Calculated properties

NaNbO3 (R3c), (11-20) surface, 10.8 Å film; PET-OMat-S (machine-learned potential); surface energy σ 0.75 J m-2
corundum-type V2O3(0001) surface (R-3c), 9.6 Å film; GGA-PBE; surface energy σ 1.43 J m-2
Ni2CuSn (Ama2); GGA-PBEsol; unit-cell parameter a 4.237 Å; lattice constant b 9.222 Å; c-axis length 5.252 Å; crystallographic density Dx 9.700 g/cm3; average nearest-neighbor distance ⟨dNN⟩ 2.531 Å; shortest nearest-neighbor distance 2.502 Å
Li2TaNbO6 (R3), neutral Li vacancy (site 1 of 2), 40-atom cell, from the pure elements; GGA-PBE; E_form 4.97 eV
Ca3Ag (Pm-3m); GGA-PBE; heat of formation -0.05 eV atom⁻¹
TiTaAl4(010) surface (Amm2), 5.9 Å film; r²SCAN (remark: doubtful: it includes the strain energy of another functional's geometry); surface energy σ 1.97 J m-2
ZnSnO3(001) surface (C2/m), 11.6 Å film; GGA-PBE; electron affinity χ 6.00 eV
tetragonal SiS2(110) surface, 7.6 Å film; GGA-PBEsol; electron affinity χ 4.42 eV
rock-salt YSe(001) surface (Fm-3m), 8.5 Å film; GGA-PBE (remark: doubtful: it includes the strain energy of another functional's geometry); surface energy σ 0.39 J m-2
CdHg4Se4Te(010) surface (Imm2), 4.5 Å film; GGA-PBE; ionization energy 5.28 eV
ordered In0.25Ga0.75As(010) surface (Cm), 10.2 Å film; GGA-PBEsol; ionization energy 5.07 eV
Na2BiSbO4 (C2), (100) surface, 5.9 Å film; MACE-MPA-0 (machine-learned potential); surface energy σ 0.44 J m-2
ordered GeS0.5Se0.5 (Pmc2_1), 2D sheet, 1 layer; rVV10; cleavage energy Ecl 0.51 J m-2
Ga2CO(11-20) surface (R3m), 8.2 Å film; GGA-PBEsol; ionization energy 5.04 eV
W3GeSi5(010) surface (Fmm2), 6.9 Å film; LDA; electronic DOS in a window of about ±0.2 eV centered on the Fermi energy 0.717 states/eV per atom
B1 PbSe; GGA-PBE; cell volume per atom 30.0 A^3/atom [measured: volume = 28.71 Å³/atom (diffraction)]
CoAl2(001) surface (P2/m), 6.3 Å film; GGA-PBE; electronic DOS in a window of about ±0.2 eV centered on the Fermi energy 0.608 states/eV per atom
NiB (Cmcm); GGA-PBE; electronic DOS in a window of about ±0.4 eV centered on the Fermi energy 0.309 states/eV per atom
Hf2Sn2S7Se (Cm), neutral point defect Se_S (site 1 of 5), 24-atom cell; HSE; calculated largest spacing between adjacent energy levels near the Fermi level 0.876 eV; calculated energy of the lowest unoccupied state relative to the highest occupied state 0.876 eV
Co3S4 (I4_1/amd), neutral point defect Vac_S, 28-atom cell, Co-rich; PET-OMat-S (machine-learned potential); E_form 1.57 eV
Co3Pd (Pmmm), (110) surface, 8.3 Å film; GGA-PBE; electronic DOS in a window of about ±0.2 eV centered on the Fermi energy 0.975 states/eV per atom; spin polarization ratio near the Fermi energy -73.99 %; max. atomic spin moment ms 1.889 μ_B
cubic LaOF(110) surface (F-43m), 4.1 Å film; HSE06@PBE; ionization energy 6.47 eV
AlInS3 (R3c); MACE-MPA-0 (machine-learned potential); polycrystalline shear wave velocity 2.818 km/s; Debye temperature ΘD from the average sound velocity 347.3 K
CoFe (P-3m1), point defect Ni_Co, under +1.5% of biaxial strain in the (0001) plane, 5.56% Ni; GGA-PBEsol (remark: not the ground state; doubtful); unit-cell parameter a 2.485 Å; average bond length at the dopant site (12 nearest neighbors) 2.458 Å